DFT results

Crystal & Space group & Case & Theory & Theoretical energy gap [eV] & observed \\
\hline
ordered SrS0.5Te0.5 & R-3m & - & DD-r²SCANH & 3.0 & - \\
AlB2-type CrB2 & P6/mmm & +2.25% shear strain between [1-100] and [11-20] & r²SCAN+SOC & 0.0 & unstrained CrB2 (P6/mmm): band gap 0 eV (a metal, no gap) \\
Al2CoMn2Fe & I4/mmm & - & r²SCAN & 0.0 & - \\
Ag3Hg4 & I4/mmm & - & HSE & 0.0 & - \\
As5P3 & P1 & - & HSEsol & 0.3 & - \\
AuNa2PO4 & I-42m & - & r²SCAN0+SOC & 2.8 & - \\
3R graphite (C) & - & -2.4% (0001) biaxial strain, out-of-plane dimension fixed & DFT-LDA & 0.0 & unstrained C (phase not stated): band gap 5.33 eV (insulating carbon (diamond)) \\
Al2Co3Ge2 & Immm & - & r²SCAN+rVV10 & 0.0 & - \\